DFT results

| Crystal | Symmetry | Case | measured | Method | Remark | Result |
|---|---|---|---|---|---|---|
| PbCaRu$_2$O$_6$ (lead calcium ruthenium oxide) | I$\bar{4}$2m | - | - | DFT (PBEsol) | - | density of states within about 0.2 eV of the Fermi level 0.657 states/eV per atom; spin polarisation near the Fermi level -31.62 %; largest spin moment on one atom 1.000 μB |
| WRuAl3 | I4mm | - | - | r2SCAN meta-GGA | - | volume 14.2 Å³ per atom |
| HfVO$_4$ (hafnium vanadium oxide) | P2$_1$ | - | - | CHGNet 0.3.0 (machine-learned potential) | doubtful: it relaxed to a cell whose proportions differ from the given one's by over 8% | lowest optical phonon at the zone centre (negative if imaginary) 93.80 cm⁻¹ |
| HfGe$_5$N$_8$ | I$\bar{4}$ | - | - | HSE06@PBE | - | computed smallest direct gap 2.763 eV |
| rhombohedral double perovskite Ba$_2$BiTaO$_6$ | - | - | - | DFT (PBE) | - | mean electron mass 0.49 electron masses |
| CdSnSeTe | P3m1 | - | - | r2SCAN meta-GGA | without LO-TO splitting | top optical phonon 149 cm⁻¹ |
| GeBiSbTe₄ | - | ultrathin sheet | - | PW91 | - | ionization potential 5.13 eV |
| cubic LaAlO$_3$ | - | biaxial ε$_∥$ = -2%, (001) plane | - | revPBE+D3(BJ) | - | energy relative to the unstrained cell 11.11 meV/atom; mean in-plane stress, positive in tension -8.572 GPa |
| MnCrS$_2$Br$_2$ | - | nanosheet | - | AM05 | - | computed band gap 0.00 eV |
| HfSSe | P3m1 | biaxial ε$_∥$ = +3%, (0001) plane | - | r2SCAN+D3(BJ) | - | strain normal to the (0001) plane -1.409 % |
| NaLiTaNbO6 | C2 | -1.5% uniaxial strain along [001], other dimensions held | - | DFT (PBE) | doubtful | mean electron mass 3.04 electron masses |
| YInGaN$_3$ (yttrium indium gallium nitride) | C2/m | - | - | MACE-MPA-0 (machine-learned potential) | - | volume 12.7 Å³ per atom |
| InS (indium sulfide) | C2/m | - | - | DFT-LDA | doubtful: it includes the strain energy of another functional's geometry | energy relative to the P-6m2 structure -5.08 meV/atom |
| ordered Hf$_{0.5}$Ti$_{0.5}$S$_2$ | P$\bar{3}$m1 | biaxial ε$_∥$ = -2%, (0001) plane | - | optB88-vdW | doubtful: the gap is so narrow that the bands may be crossed or inverted | computed smallest direct gap 0.435 eV |
| baddeleyite-type TiO$_2$ | P2$_1$/c | (001) in-plane biaxial strain of +1.6%, no out-of-plane cell relaxation | - | DFT (PBEsol) | - | mean distance to the nearest neighbour 1.921 Å; shortest distance from O to its first shell of neighbours 1.881 Å; longest distance from O to its first shell of neighbours 2.259 Å |
| Mg$_5$S$_3$SeTe | Imm2 | - | - | SCAN | doubtful: it includes the strain energy of another functional's geometry | energy of formation -1.46 eV per atom |
| CuPt-ordered Ga$_{0.5}$In$_{0.5}$As | R3m | - | - | MACE-MPA-0 (machine-learned potential) | - | volume 26.8 Å³ per atom |
| CaVPt intermetallic | Pbcm | - | - | DFT (PBE) | - | volume 20.8 Å³ per atom |
| Zr$_2$Mo$_2$InTe$_8$ (zirconium molybdenum indium telluride) | Imm2 | - | - | DFT (PBE) | - | density of states within about 0.4 eV of the Fermi level 0.360 states/eV per atom; spin polarisation near the Fermi level -5.11 %; largest spin moment on one atom 0.139 μB |
| TaNiAl$_2$ intermetallic | I4/mmm | fixed TaNiGa$_2$ cell | - | DFT (PBEsol) | - | density of states within about 0.2 eV of the Fermi level 0.984 states/eV per atom; mean Fermi velocity 2.330 10⁵ m/s; largest spin moment on one atom 0.000 μB |
| Al$_3$PAs$_2$ | P3m1 | biaxial ε$_∥$ = +1%, (0001) plane | - | PBE+D3(BJ) | - | energy relative to the unstrained cell 2.331 meV/atom; mean in-plane stress, positive in tension 1.670 GPa |
| AlCu intermetallic | R$\bar{3}$m | biaxial ε$_∥$ = -3%, (0001) plane | - | DFT (PBE) | - | density of states within about 0.2 eV of the Fermi level 0.323 states/eV per atom; mean Fermi velocity 8.347 10⁵ m/s |
| WMo$_2$N$_3$ (tungsten molybdenum nitride) | P$\bar{3}$m1 | - | - | SCAN | - | density of states within about 0.4 eV of the Fermi level 0.445 states/eV per atom |
| γ-P$_3$N$_5$ | Imm2 | at a pressure of 2 GPa | P3N5 (amorphous): optical gap 5.1 eV (film, approximate value) | revTPSS | - | computed band gap 2.81 eV |
| HfZr5Au2Ag | Fmm2 | +3% biaxial strain in the (001) plane | - | r2SCAN meta-GGA | - | volume 21.4 Å³ per atom |
| Lu$_3$NTe$_3$ | P$\bar{6}$2m | - | - | PET-OMat-S (machine-learned potential) | - | energy of formation -1.32 eV per atom |
| Fe2Ni | Fd-3m | - | - | DFT (PBEsol) | - | energy of formation 0.20 eV per atom |
| ordered GaP$_{0.25}$As$_{0.75}$ | Amm2 | biaxial ε$_∥$ = -3%, (001) plane | GaP0.25As0.75 (alloy, F-43m): band gap 1.72 eV (film, photoluminescence) | PBE0@PBE | - | computed smallest direct gap 2.387 eV |
| Rb4GaNbF12 | P-3m1 | - | - | DFT (PBEsol) | - | shear modulus (Hill average) 5.12 GPa; Young's modulus (Hill average) 13.67 GPa; elastic constant C11 39.66 GPa; elastic constant C12 13.67 GPa; elastic constant C13 6.84 GPa |
| perovskite BaZrS$_3$ | Pnma | biaxial ε$_∥$ = +3%, (010) plane | - | DFT (PBE) | - | mean electron mass 0.31 electron masses |
| In$_4$P$_2$NSb | R3m | biaxial ε$_∥$ = +1%, (0001) plane | - | r2SCAN meta-GGA | - | lattice constant a 4.152 Å; lattice constant c 40.94 Å; density 5.355 g/cm³; mean distance to the nearest neighbour 2.451 Å; shortest distance from P to its first shell of neighbours 2.511 Å; longest distance from P to its first shell of neighbours 2.582 Å |
| SrCaSn2O6 | Pmma | Pmma order with 33% unlike pairs | - | r2SCAN+D3(BJ) | doubtful: it includes the strain energy of another functional's geometry | energy relative to the Imm2 order 2.930 meV/atom |